With r2SCANh, we obtain for orthorhombic K2PdSe2 in Cmc2_1 a calculated band gap of 1.85 eV.

With DFT-PBEsol, we obtain for neutral antisite S on the Cu sublattice (S_Cu) in tetragonal Cu2F2SSeSr2 in P4mm (32-atom cell, from the pure elements) a formation energy of 1.69 eV.

With DFT-HSE06, we obtain for tetragonal AuPtRhTi in I-4m2 a density of states within about 0.2 eV of the Fermi level of 0.354 states/eV per atom and a mean Fermi velocity of 5.911 10⁵ m/s.

Calculations on a neutral vacant Ti site (Va_Ti) (site 1 of 3) in tetragonal NbRu6Ta2Ti3 in P4mm (24-atom cell) with WC yield a density of states within about 0.4 eV of the Fermi level of 0.632 states/eV per atom.

With DFT-HSE06, we obtain for rhombohedral In3O6V in R3 a largest spin moment on one atom of 1.860 μB.

Calculations on a neutral Co-on-Ni antisite (10-fold site) in YCo4Ni8 in C2/m (26-atom cell) with PBEsol+DMFT yield a largest lasting moment of a d shell in the paramagnet of 0.966 μB and a largest instantaneous moment of a d shell of 1.633 μB.

With DFT-r2SCAN, we obtain for hexagonal SSc in P6_3/mmc a volume of 17.8 Å³/atom. Measurements on SSc (Fm-3m) find a volume of 17.23 Å³/atom (diffraction).

Calculations on the (001) surface of Pb2STe in C2/m (21.5 Å film) with HISS yield an ionization energy of 4.51 eV.